| compound | symmetry | case | expt. | theory | result |
|---|---|---|---|---|---|
| tetragonal LaPt2B2C (lanthanum platinum borocarbide) | I4/mmm, no. 139 | - | - | DFT (r2SCAN) | K_0 202 GPa |
| monoclinic Sc5SbS5Cl8 | Pm, no. 6 | - | - | r²SCAN+rVV10 | total magnetic moment per atom 0.00 μB/atom |
| monoclinic SrCu2ZnOSe2 | C2, no. 5 | spin-restricted | - | DFT (r2SCAN) | V/N 17.6 Å^3/atom |
| rhombohedral NiC3Bi | R-3m, no. 166 | - | - | r²SCAN+rVV10 | enthalpy of formation 0.09 eV atom⁻¹ |
| orthorhombic PbCdOF2 | Cmcm, no. 63 | - | - | hybrid DFT (HSE06) | calculated E_g^dir 3.17 eV |
| orthorhombic ScMnNiSb2 | I212121, no. 24 | - | - | DFT (r2SCAN) | largest atom-resolved magnetic moment 4.13 Bohr magnetons; volume magnetization μ_0M 0.46 T; magnitude of the spin polarization at the Fermi level 47 %; FM stabilisation energy against the most favourable competing order 19 meV per magnetic atom |
| CaMgNi4 | F-43m | - | - | DFT (r2SCAN) | V/N 13.9 Å^3/atom |
| cubic Au3TlIn8 | Pm-3m, no. 221 | - | - | DFT (r2SCAN) | ρ_calc 9.38 g cm⁻³; cohesive energy 2.82 eV atom⁻¹; DOS at the Fermi level 0.33 per eV per atom |
| TaSCl | R3m | - | - | rev-vdW-DF2 | enthalpy of formation -1.24 eV atom⁻¹ |
| orthorhombic RbMnBr3 (rubidium manganese bromide) | Cmcm, no. 63 | - | - | r²SCAN+U | total magnetic moment per atom 0.00 μB/atom |
| antiperovskite Mn3SnN | - | - | - | DFT (r2SCAN) | enthalpy of formation -0.33 eV atom⁻¹ |
| tetragonal Hg2GeTe4 | I-4, no. 82 | - | band gap = 0.4 eV (polycrystal, Goldsmid-Sharp estimate from the measured Seebeck maximum) | hybrid DFT (HSE06) | calculated band gap E_g 0.79 eV |
| hexagonal KAuTe | P63/mmc, no. 194 | - | - | hybrid DFT (HSE06) | HSE06 band gap 0.00 eV |
| orthorhombic Mg2Co3Ni | Cmcm, no. 63 | - | - | DFT (r2SCAN) | largest atom-resolved magnetic moment 1.84 Bohr magnetons; volume magnetization μ_0M 0.76 T; magnitude of the spin polarization at the Fermi level 56 %; FM stabilisation energy against the most favourable competing order 17 meV per magnetic atom |
| tetragonal RbLaF4 | I41/amd, no. 141 | - | - | r²SCAN, under hydrostatic pressure | bulk modulus from hydrostatic compression 61 GPa |
| hexagonal K2NaSb | P6/mmm, no. 191 | - | - | DFT (PBE) | enthalpy of formation -0.36 eV atom⁻¹ |